Calculated properties

## monoclinic Ni2BiPO7 [Cm, #8], at the lattice parameters of Ni2VPO7
PBEsol+U results
calculated energy band gap: 1.41 eV

## rhombohedral Ir3Ni [R-3m, #166]
PBEsol results
magnetic moment: 0.03 μ_B/atom

## monoclinic Zn3CdO2S2 [C2, #5], biaxial ε_∥ = +2%, (001) plane
GW (G0W0@HSE06) results
calculated minimum direct band gap: 2.499 eV

## rhombohedral BiSb3SeTe5 [R3m, #160]
rVV10 results
lowest optical phonon frequency at Γ (imaginary shown as negative): 18.37 1/cm

## Li2PtO3 [C2/m], at 10 GPa
r²SCAN results
unit-cell parameter a: 5.096 Å
b-axis lattice constant: 8.815 Å
c-axis lattice parameter: 4.904 Å
D_calc: 8.255 g/cm3
mean nearest-neighbor separation: 2.022 Å
shortest O–neighbor distance in the first coordination shell: 2.007 Å
experiment: Li2PtO3 (C2/m): a = 5.184 Å (on the paper's own axes)

## NaIrS2 [P-3m1]
PBEsol results
volume: 17.8 Å³ per atom

## tetragonal LiTlCd2F4Cl2 [I4mm, #107], under 1 GPa pressure
r²SCAN results
D_calc: 4.861 g/cm3
mean nearest-neighbor separation: 2.231 Å
average distance from the Li site to its 4 nearest neighbors: 1.964 Å

## monoclinic ZnSiPSb [Cc, #9]
r²SCAN results
m_e*: 0.38 m_e

## tetragonal Pb2CuAuO4 [P4/mmm, #123]
LAK results
mean density of states in a window of roughly ±0.2 eV centred on E_F: 0.409 states/eV per atom

## tetragonal Ti6MoW3Al2 [I4mm, #107]
EAM (force field) results
remark: doubtful: it relaxed to a cell whose proportions differ from the given one's by over 8%
transverse elastic wave velocity in the polycrystal: 2.676 km s⁻¹
Debye temperature Θ_D from the average sound velocity: 347.4 K

## MgZn3Te4 [Amm2]
PBEsol results
remark: doubtful
mean high-frequency relative permittivity: 8.165
direction-averaged n(0): 2.857

## Ba4Pd4Te3Se [Imm2], +2% biaxial strain in the (010) plane
r²SCAN results
largest Te–ligand distance in the first coordination shell: 2.785 Å
perpendicular strain ε_⊥ along the (010) normal: -1.519 %

## orthorhombic SnSi3 [Pmmn, #59]
PET-OMat-S (machine-learned potential) results
lowest optical phonon frequency at Γ (imaginary shown as negative): 73.82 1/cm

## triclinic ZnHgIn2F10 [P-1, #2]
PET-MAD-S 1.6 (machine-learned potential) results
remark: doubtful: the cell and its end members may not have kept one structure
ZnInF5–HgInF5 mixing energy (C2/c endmembers as reference): 27.30 meV per atom

## tetragonal Be2SSe [I-42d, #122], under 16 GPa pressure
r²SCAN results
low-frequency dielectric constant: 6.8

## hexagonal ScZn2 [P6/mmm, #191]
PET-OMat-S (machine-learned potential) results
remark: without LO-TO splitting
ω_max(Γ): 212 1/cm